Benchmark for body-centered tetragonal ErRh4B4

Volume
- calculated, DFT (r2SCAN): 11.5 Å³/atom
- expt.: 11.45 Å³/atom (diffraction)